DFT results

r2SCAN run on TlRbS (P63/mmc, No. 194) finished: cell volume per atom = 30 Å3/atom
r2SCAN run on Au4K2S3 (I-42m, No. 121) finished: cell volume per atom = 27 Å3/atom
HSE06 run on BaCuSb (P63/mmc) finished: cell volume per atom = 29 Å3/atom
r²SCAN+U run on V2Sr7O11 (I4/mmm, No. 139) finished: cell volume per atom = 15 Å3/atom
r²SCAN+U run on Li4Fe5MoO10 (P-1) finished: cell volume per atom = 10 Å3/atom
r²SCAN+U run on CsTiCl3 (C2/m) finished: cell volume per atom = 29 Å3/atom
r2SCAN run on AlMnAu2 (P4/mmm, No. 123) finished: cell volume per atom = 16 Å3/atom
r2SCAN run on ScTaIr4Si2 (Amm2) finished: cell volume per atom = 15 Å3/atom
r2SCAN run on EuOs4B4 (P42/n) finished: cell volume per atom = 13 Å3/atom
HSE06 run on Pb2ZnF6 (P21/c) finished: cell volume per atom = 15 Å3/atom
r²SCAN+rVV10 run on MoMgRa2O6 (R-3m, No. 166) finished: cell volume per atom = 14 Å3/atom
r2SCAN run on Ca3BaLiC6N3 (R3m, No. 160) finished: cell volume per atom = 14 Å3/atom
r2SCAN run on Sn2Li2CsGe2 (R-3m, No. 166) finished: cell volume per atom = 27 Å3/atom
r²SCAN+rVV10 run on PbFCl-type europium fluorobromide (P4/nmm, No. 129) finished: cell volume per atom = 21 Å3/atom
r2SCAN run on MoMn3O6 (R3, No. 146) finished: cell volume per atom = 11 Å3/atom
r²SCAN+rVV10 run on TlTh2Te6 (Amm2) finished: cell volume per atom = 35 Å3/atom
PBE run on LaZn4 (Cmcm) finished: cell volume per atom = 20 Å3/atom [measured: volume = 20.01 Å³/atom (296 K, diffraction)]
r2SCAN run on Bi2PtTi4 (I4/mcm, No. 140) finished: cell volume per atom = 21 Å3/atom
r2SCAN run on CuLi2BN2 (P42/mnm, No. 136) finished: cell volume per atom = 10 Å3/atom
r²SCAN+D4 run on NbTeICl2 (P-1, No. 2) finished: cell volume per atom = 31 Å3/atom
r2SCAN run on Mo2Tl3LiO8 (P63mc, No. 186) finished: cell volume per atom = 18 Å3/atom [measured: volume = 17.64 Å³/atom (298 K, diffraction)]
r2SCAN run on Ca3NH (P3m1, No. 156) finished: cell volume per atom = 21 Å3/atom
r2SCAN run on CrB3S6 (P63/m, No. 176) finished: cell volume per atom = 20 Å3/atom
r²SCAN+rVV10 run on Cr5O12Cl3 (R3, No. 146) finished: cell volume per atom = 17 Å3/atom
r2SCAN run on Li3Ti4O9 (Cm) finished: cell volume per atom = 10 Å3/atom
PBE run on Cu4Zr3Si2 (P-62m, No. 189) finished: cell volume per atom = 16 Å3/atom [measured: volume = 15.55 Å³/atom (diffraction)]
r2SCAN run on Re2V (I4/mmm, No. 139) finished: cell volume per atom = 14 Å3/atom
r²SCAN0 run on ferruccite (NaBF4) (Cmcm) finished: cell volume per atom = 11 Å3/atom [measured: volume = 12.11 Å³/atom (diffraction)]
r²SCAN+rVV10 run on Rb9Mn2Se4Br5 (I4/mmm) finished: cell volume per atom = 37 Å3/atom
r²SCAN+rVV10 run on Cu3K3P2 (R-3m, No. 166) finished: cell volume per atom = 23 Å3/atom [measured: volume = 23.53 Å³/atom (diffraction)]
r²SCAN+rVV10 run on VCu2LiSe4 (Pma2, No. 28) finished: cell volume per atom = 22 Å3/atom
r²SCAN+D3 run on Ta3SI4Br3 (P3m1, No. 156) finished: cell volume per atom = 28 Å3/atom